First-principles data

Formula & Symmetry & Theory & Calculated electronic band gap [eV] & measured \\
\hline
monoclinic AlClS & P2$_1$/c & DD-r2SCANH & 7.07 & - \\
tetragonal BrCa$_2$F$_2$ & P4/nmm & HSE06+D3 & 0.00 & - \\
tetragonal BrRhTe & P4$_2$/mmc & r²SCAN & 0.00 & - \\
NaTaO3 & R3m & HSE06 & 3.92 & NaTaO3 (orthorhombic perovskite, Pnma): band gap 4.0 eV \\
hexagonal BrCdHO & P6$_3$mc & HSE06 & 2.90 & - \\
tetragonal Na$_2$CaSnTe$_4$ (sodium calcium tin telluride) & I$\bar{4}$2m & r2SCAN+rVV10 & 0.81 & - \\
CsHgCl3 & P4/mbm & an optimally tuned hybrid with spin-orbit coupling & 2.49 & - \\
tetragonal LiHg$_2$GaSe$_4$ (lithium mercury gallium selenide) & I$\bar{4}$ & HSE06 & 1.53 & - \\
cubic BaCuBi$_3$ intermetallic & Pm$\bar{3}$m & r2SCAN+rVV10 & 0.00 & - \\
hexagonal RbHgBi intermetallic & P6$_3$/mmc & HSE06 & 0.00 & - \\
alpha-BiO$_4$Ta & - & HSE06 & 4.47 & BiO4Ta (phase not stated): band gap 2.7 eV \\
rhombohedral InAlO$_3$ (indium aluminum oxide) & R3m & optB86b-vdW & 2.20 & - \\
rhombohedral SrAl$_2$As$_2$ (strontium aluminum arsenide) & R$\bar{3}$m & HSE06 & 0.59 & - \\
rhombohedral Hg$_3$HfCl$_6$ (mercury hafnium chloride) & R$\bar{3}$ & HSE06+D3 & 3.10 & - \\
tetragonal Br$_2$Cd$_6$Se$_5$ & I$\bar{4}$m2 & HSE06 & 1.85 & - \\
α-AgGaO$_2$ & R$\bar{3}$m & DD-RSH-CAM with spin-orbit coupling & 2.63 & band gap 2.5 eV (3-layer polytype, powder, diffuse reflectance) \\
PbSn11N16 & P-4m2 & HSE06 & 1.39 & - \\
monoclinic BrO$_5$ScZr$_2$ & P2$_1$/m & GW (G0W0@r2SCAN) & 4.92 & - \\
KSeO2F & Pnma & HSE06 & 4.85 & - \\
trigonal SrLuMoH$_7$ (strontium lutetium molybdenum hydride) & P3m1 & HSE06 & 1.81 & - \\
trigonal CdCl$_2$F$_4$Hg$_2$ & P$\bar{3}$m1 & GW (G0W0@r2SCAN) & 3.77 & - \\
CuNbN2 & R-3m & HSE06 & 1.16 & optical gap 1.3 eV (optical absorption onset) \\
orthorhombic RbCuTe (rubidium copper telluride) & Pmma & HSE06 & 1.99 & - \\
TiNF & Imma & r2SCAN+rVV10 & 1.32 & - \\